As₂TaNbO₈ (Pm) / SevenNet-0 (machine-learned potential) (remark: without LO-TO splitting) / highest phonon wavenumber at q = 0 (without LO–TO splitting) 728 cm^-1
CoRu₃Ge₂Si₂ (Pm) / WC / total magnetic moment per atom 0.07 μB per atom
TiZr2NbSi4 (Pmmm) / WC / D(E) averaged from about 0.2 eV below to about 0.2 eV above EF 0.500 states/eV per atom
CuMg (Pm3̄m) / PBEsol+SOC / D(E) averaged from about 0.2 eV below to about 0.2 eV above EF 0.298 states/eV per atom / average vF 11.61 10⁵ m/s
SiGe₉ (Imm2) / PET-OMat-S (machine-learned potential) (remark: without LO-TO splitting) / highest phonon wavenumber at q = 0 (without LO–TO splitting) 371 cm^-1
Ti₂Ni₂GeSi₃ (Pm), biaxially strained by +2% in the (001) plane / PBE / D(E) averaged from about 0.2 eV below to about 0.2 eV above EF 0.650 states/eV per atom / strain-induced change in total energy 6.560 meV atom⁻¹ / average in-plane stress (σxx + σyy)/2 (tensile > 0) 3.607 GPa
PbHgSe₂ (R3̄m) / PBEsol / D(E) averaged from about 0.2 eV below to about 0.2 eV above EF 0.199 states/eV per atom / average vF 5.084 10⁵ m/s
Cu₂Cd₂N (P4/mmm) / PET-MAD-S 1.6 (machine-learned potential) / volume per atom 15.1 Å3/atom
In₃BP₄ (P4̄3m) / GLLB-SC / calculated direct band gap 1.544 eV
WC-type NbN (P6̄m2), +0.5% [0001] uniaxial strain / r²SCAN / D(E) averaged from about 0.2 eV below to about 0.2 eV above EF 0.081 states/eV per atom / strain-induced change in total energy 0.627 meV atom⁻¹ / tension-positive uniaxial stress 3.765 GPa
rocksalt SrS, 4.5 GPa / TASK / calculated direct band gap 4.301 eV [lab value: SrS (NaCl structure, Fm-3m) at ambient pressure: smallest direct gap = 4.83 eV (2 K, at X)]
Hf₂Ti₅N₇ (Immm), biaxially strained by -3.6% in the (001) plane / PET-OMAD-S (machine-learned potential) / volume per atom 9.5 Å3/atom
half-Heusler LuNiBi (F4̄3m) / PBE / Voigt–Reuss–Hill shear modulus 48.23 GPa / Young's modulus E in the Hill approximation 120.8 GPa / C11 157.4 GPa / C12 43.26 GPa / C44 43.11 GPa / Poisson's ratio (Hill) 0.252
cubic CaZrO₃ (Pm3̄m) / PBE / volume per atom 14.2 Å3/atom [lab value: volume = 12.99 Å³/atom (diffraction)]
α-Si₃N₄, biaxially strained by +0.75% in the (0001) plane / PBE (remark: doubtful) / harmonic average of the effective mass of holes over crystal directions 1.384 m_0
Ti₃NiSi₈ (Pm3̄m) / PBEsol / heat of formation -0.18 eV atom⁻¹
In₆As₅Sb (Pm) / WC / calculated band gap Eg 0.00 eV
SnSi₇ (R3), 3 GPa / GFN1-xTB (tight binding) (remark: without LO-TO splitting) / highest phonon wavenumber at q = 0 (without LO–TO splitting) 486 cm^-1
Pb2ZrSnO6 (Pmm2), +3.6% biaxial strain in the (010) plane / PBEsol / harmonic average of the effective mass of holes over crystal directions 0.633 m_0 / average in-plane stress (σxx + σyy)/2 (tensile > 0) 7.189 GPa
Ba2SrTi3O9 (P3m1), +2% uniaxial strain along [1-100] / PBEsol / calculated band gap Eg 2.03 eV
LaRu₃GeSi (P6̄c2) / r²SCAN (remark: doubtful: it includes the strain energy of another functional's geometry) / heat of formation -0.56 eV atom⁻¹
RbF (Fm3̄m), +2% [110] uniaxial strain / PET-MAD-S 1.6 (machine-learned potential) / volume per atom 22.4 Å3/atom [lab value: unstrained RbF (Fm-3m): volume = 22.43 Å³/atom (diffraction)]
In₂Ni₃Sn₂ (C2/m) / PBE / heat of formation 0.04 eV atom⁻¹
W₄GaTe₈ (F4̄3m) / LDA / calculated band gap Eg 0.00 eV